According to PW91, AlN (space group F-43m) has a calculated min. direct gap of 4.172 eV. Measurements on AlN (F-43m) find a smallest direct gap of 5.93 eV (film, spectroscopic ellipsometry).